[r²SCAN] Mg₂Y₂CuAu₃ (#107): volume = 20 Å³ per atom
[r²SCAN] Cu₆SnTeSe₄S₄ (#44): volume = 21 Å³ per atom
[r²SCAN] Ba2CaTaS6 (C2/m): volume = 26 Å³ per atom
[PET-OMAD-S (machine-learned potential)] SnSi₃ (#156), under an applied pressure of 1 GPa: volume = 23 Å³ per atom
[PET-OMAD-S (machine-learned potential)] Cu₂InGaTe₂Se₂ (#1): volume = 25 Å³ per atom
[PBEsol+U] Sr₂FeTaO₆ (#225) (remark: not the ground state): volume = 12 Å³ per atom [expt.: Sr2FeTaO6 (P21/c): volume = 12.57 Å³/atom (diffraction)]
[SCAN] Ti8CO (Fm-3m): volume = 15 Å³ per atom
[PET-OMAD-S (machine-learned potential)] AgBC4N4 (P-43m): volume = 18 Å³ per atom
[rVV10] PtSeSO₈ (#8), biaxial ε_∥ = -0.8%, (010) plane: volume = 14 Å³ per atom
[MACE-MPA-0 (machine-learned potential)] ZnSnO₃ (#38): volume = 17 Å³ per atom
[GGA-PBEsol] NiSbO₂ (#20), +3% uniaxial deformation along [100]: volume = 13 Å³ per atom
[HISS] Al3B2P5 (Imm2): volume = 16 Å³ per atom
[rev-vdW-DF2] WRu₃ (#123): volume = 14 Å³ per atom
[AM05] Na₂SnZrSe₃S (#6): volume = 24 Å³ per atom
[r²SCAN] PtRh2 (I4/mmm): volume = 14 Å³ per atom
[HSE] Ni₂Al (#36), under an applied pressure of 2.5 GPa: volume = 11 Å³ per atom
[r²SCAN+SOC] HfPdCu (#107): volume = 16 Å³ per atom
[r²SCAN] MgZn₂Te₃ (#44): volume = 30 Å³ per atom
[SCAN+rVV10] MgIr₂Ga (#123), biaxial ε_∥ = -1.5%, (100) plane: volume = 13 Å³ per atom
[SOGGA] Sc₆ZnHg₂Al₃ (#65): volume = 19 Å³ per atom
[DFT-LDA] K3Na3O2S (Cm): volume = 23 Å³ per atom
[r²SCAN+rVV10] Fe₂NiRu₅ (#139): volume = 12 Å³ per atom
[vdW-DF2] In₄AlSb₅ (#119): volume = 38 Å³ per atom
[MACE-MPA-0 (machine-learned potential)] HgMgZnS3 (Cm): volume = 23 Å³ per atom
[r²SCAN] BaSrAg₂Sb₂ (#164): volume = 30 Å³ per atom
[r²SCAN] YScV₂O₈ (#82), biaxial ε_∥ = -0.75%, (001) plane: volume = 11 Å³ per atom
[optB88-vdW] WRu3Al2 (P4/mmm), +2% biaxial strain in the (100) plane: volume = 14 Å³ per atom
[HISS] In6PAs4Sb (P3m1): volume = 28 Å³ per atom
[PET-OMAD-S (machine-learned potential)] Ca₂N₂Cl (#15): volume = 16 Å³ per atom
[HSE12s] GeSi₇C₂ (#160), under an applied pressure of 4 GPa: volume = 16 Å³ per atom
[r²SCAN] Ta₂WGe₂Si₄ (#21): volume = 15 Å³ per atom
[r²SCAN] In₂Ga₂AlAs₅ (#160): volume = 25 Å³ per atom